Simulation summary

## zinc blende cadmium(II) selenide in F-43m, [111] axis strained uniaxially by -1.6%
PET-OMat-S (machine-learned potential) results
average lattice thermal conductivity at 300 K: 9.545 W/m-K
phonon thermal conductivity perpendicular to the c-axis at 300 K: 9.675 W/m-K
lattice contribution to the c-axis thermal conductivity at 300 K: 9.285 W/m-K
κ_l,avg (300 K, no isotope scattering): 9.831 W/m-K
expt.: unstrained CdSe (P63mc): thermal conductivity 9 W/(m K) (295 K); unstrained CdSe (hexagonal, point group 6mm, P63mc): thermal conductivity 6.2 W/(m K) (single crystal, in the basal plane, 293 K), thermal conductivity 6.9 W/(m K) (single crystal, along c, 293 K)

## trigonal Al6AsN5 in P31m
PET-OMat-S+D3(BJ) (machine-learned potential) results
average lattice thermal conductivity at 300 K: 39.86 W/m-K
phonon thermal conductivity perpendicular to the c-axis at 300 K: 37.25 W/m-K
lattice contribution to the c-axis thermal conductivity at 300 K: 45.09 W/m-K
κ_l,avg (300 K, no isotope scattering): 39.88 W/m-K

## Ruddlesden-Popper dibarium stannate
GGA-PBEsol results
average lattice thermal conductivity at 300 K: 4.480 W/m-K
phonon thermal conductivity perpendicular to the c-axis at 300 K: 4.705 W/m-K
lattice contribution to the c-axis thermal conductivity at 300 K: 4.030 W/m-K
κ_l,avg (300 K, no isotope scattering): 4.498 W/m-K

## Cd3Hg2STe4 in R3m
GGA-PBEsol results
remark: doubtful
average lattice thermal conductivity at 300 K: 1.390 W/m-K
phonon thermal conductivity perpendicular to the c-axis at 300 K: 1.585 W/m-K
lattice contribution to the c-axis thermal conductivity at 300 K: 1.002 W/m-K
κ_l,avg (300 K, no isotope scattering): 1.397 W/m-K

## BeZn2Se3 in Imm2
PET-MAD-S 1.6 (machine-learned potential) results
average lattice thermal conductivity at 300 K: 17.40 W/m-K
κ_l,avg (300 K, no isotope scattering): 18.82 W/m-K

## 3C-SiC in F-43m, +4.5% biaxial strain in the (111) plane
PET-OMat-S (machine-learned potential) results
average lattice thermal conductivity at 300 K: 231.3 W/m-K
phonon thermal conductivity perpendicular to the c-axis at 300 K: 213.2 W/m-K
lattice contribution to the c-axis thermal conductivity at 300 K: 267.4 W/m-K
κ_l,avg (300 K, no isotope scattering): 255.2 W/m-K
expt.: unstrained SiC (β (3C), F-43m): thermal conductivity 490 W/(m K) (single crystal, 300 K); unstrained SiC (β, F-43m): thermal conductivity 4.9 W/(cm K), or 490 W/(m K)

## tetragonal ordered Ga0.2Al0.8N in I4/m, at 16 gigapascals
GGA-PBEsol results
remark: doubtful: two programs disagree under PBEsol
average lattice thermal conductivity at 300 K: 47.30 W/m-K
lattice contribution to the c-axis thermal conductivity at 300 K: 47.77 W/m-K
κ_l,avg (300 K, no isotope scattering): 47.78 W/m-K

## trigonal GaAl2N3 in P3m1, at 3 gigapascals
PET-OMAD-S (machine-learned potential) results
average lattice thermal conductivity at 300 K: 140.5 W/m-K
phonon thermal conductivity perpendicular to the c-axis at 300 K: 165.7 W/m-K
lattice contribution to the c-axis thermal conductivity at 300 K: 90.27 W/m-K
κ_l,avg (300 K, no isotope scattering): 148.4 W/m-K

## tetragonal ZrO2 (zirconium(IV) oxide) in P4_2/nmc, [001] axis strained uniaxially by -1%
PET-MAD-S 1.6+D3(BJ) (machine-learned potential) results
average lattice thermal conductivity at 300 K: 6.346 W/m-K
phonon thermal conductivity perpendicular to the c-axis at 300 K: 7.163 W/m-K
lattice contribution to the c-axis thermal conductivity at 300 K: 4.711 W/m-K
κ_l,avg (300 K, no isotope scattering): 6.375 W/m-K
expt.: unstrained ZrO2 (tetragonal, P42/nmc): thermal conductivity 2.5 W/(m K) (ceramic, 293 K, Y2O3-stabilised (Y-TZP))

## hexagonal In2GaAlO6 in P-6m2, at 10 gigapascals
GGA-PBEsol results
remark: doubtful: two programs disagree under PBEsol
average lattice thermal conductivity at 300 K: 29.75 W/m-K
phonon thermal conductivity perpendicular to the c-axis at 300 K: 31.00 W/m-K
κ_l,avg (300 K, no isotope scattering): 29.85 W/m-K

## cubic MgS2 in Pa-3, biaxial ε_∥ = +2%, (001) plane
PET-OMAD-S (machine-learned potential) results
average lattice thermal conductivity at 300 K: 8.302 W/m-K
κ_l,avg (300 K, no isotope scattering): 8.454 W/m-K

## tetragonal ordered Si0.5Ge0.5C in P-4m2
GGA-PBEsol results
average lattice thermal conductivity at 300 K: 225.3 W/m-K
phonon thermal conductivity perpendicular to the c-axis at 300 K: 242.8 W/m-K
lattice contribution to the c-axis thermal conductivity at 300 K: 190.2 W/m-K

## Mg2HfO4 in Pbam
GGA-PBEsol results
remark: doubtful
average lattice thermal conductivity at 300 K: 6.072 W/m-K
κ_l,avg (300 K, no isotope scattering): 6.110 W/m-K

## tetragonal GaBP2 in P-4m2, [001] axis strained uniaxially by +0.5%
PET-OMAD-S (machine-learned potential) results
average lattice thermal conductivity at 300 K: 79.98 W/m-K
phonon thermal conductivity perpendicular to the c-axis at 300 K: 91.17 W/m-K
lattice contribution to the c-axis thermal conductivity at 300 K: 57.62 W/m-K
κ_l,avg (300 K, no isotope scattering): 87.64 W/m-K

## cubic Ga4AsN3 in P-43m
PET-OMat-S (machine-learned potential) results
remark: metallic, and in good metals electrons carry most of the heat; the lattice part leaves out scattering by electrons, so may be too high
average lattice thermal conductivity at 300 K: 24.07 W/m-K
κ_l,avg (300 K, no isotope scattering): 24.64 W/m-K

## bromellite (beryllium monoxide), biaxial ε_∥ = +2%, (10-10) plane
PET-OMAD-S+D3(BJ) (machine-learned potential) results
average lattice thermal conductivity at 300 K: 310.6 W/m-K
phonon thermal conductivity perpendicular to the c-axis at 300 K: 317.1 W/m-K
lattice contribution to the c-axis thermal conductivity at 300 K: 297.7 W/m-K
κ_l,avg (300 K, no isotope scattering): 317.0 W/m-K
expt.: unstrained BeO (P63mc): thermal conductivity 2.2 W/(cm K) (ceramic, 99.5% BeO), thermal conductivity 209 W/(m K) (311 K); unstrained BeO (bromellite, P63mc): thermal conductivity 370 W/(m K) (in the basal plane)

## trigonal MgSnSe2 in P-3m1
PET-OMAD-S (machine-learned potential) results
average lattice thermal conductivity at 300 K: 1.556 W/m-K
phonon thermal conductivity perpendicular to the c-axis at 300 K: 1.490 W/m-K
lattice contribution to the c-axis thermal conductivity at 300 K: 1.690 W/m-K
κ_l,avg (300 K, no isotope scattering): 1.568 W/m-K

## zinc blende mercury(II) telluride, [110] axis strained uniaxially by -1.5%
r²SCAN results
remark: doubtful: the differences between the cells may be largely numerical noise or rounding
average lattice thermal conductivity at 300 K: 1.203 W/m-K
κ_l,avg (300 K, no isotope scattering): 1.206 W/m-K
expt.: HgTe (F-43m): thermal conductivity 2 W/(m K) (298 K, undoped)

## rhombohedral ordered ZnS0.8Te0.2 in R3m
r²SCAN results
remark: doubtful
average lattice thermal conductivity at 300 K: 10.27 W/m-K
lattice contribution to the c-axis thermal conductivity at 300 K: 6.840 W/m-K
κ_l,avg (300 K, no isotope scattering): 10.69 W/m-K

## rhombohedral ordered BaS0.5Te0.5 in R-3m
PET-OMAD-S (machine-learned potential) results
average lattice thermal conductivity at 300 K: 2.647 W/m-K
phonon thermal conductivity perpendicular to the c-axis at 300 K: 2.356 W/m-K
lattice contribution to the c-axis thermal conductivity at 300 K: 3.231 W/m-K
κ_l,avg (300 K, no isotope scattering): 2.668 W/m-K

## chalcopyrite zinc silicon nitride, at 4.5 gigapascals
r²SCAN results
average lattice thermal conductivity at 300 K: 62.78 W/m-K
phonon thermal conductivity perpendicular to the c-axis at 300 K: 61.48 W/m-K
lattice contribution to the c-axis thermal conductivity at 300 K: 65.39 W/m-K
κ_l,avg (300 K, no isotope scattering): 66.58 W/m-K

## orthorhombic Sc2S2Te in Immm
r²SCAN results
remark: doubtful
average lattice thermal conductivity at 300 K: 7.050 W/m-K
κ_l,avg (300 K, no isotope scattering): 7.122 W/m-K

## tetragonal ordered Mg0.5Hg0.5Se in P-4m2
GGA-PBEsol results
remark: doubtful: two programs disagree under PBEsol
average lattice thermal conductivity at 300 K: 1.820 W/m-K
phonon thermal conductivity perpendicular to the c-axis at 300 K: 2.050 W/m-K
lattice contribution to the c-axis thermal conductivity at 300 K: 1.360 W/m-K
κ_l,avg (300 K, no isotope scattering): 1.840 W/m-K

## YAgTe2 in P3m1
r²SCAN results
remark: doubtful
average lattice thermal conductivity at 300 K: 1.060 W/m-K
phonon thermal conductivity perpendicular to the c-axis at 300 K: 1.227 W/m-K
κ_l,avg (300 K, no isotope scattering): 1.061 W/m-K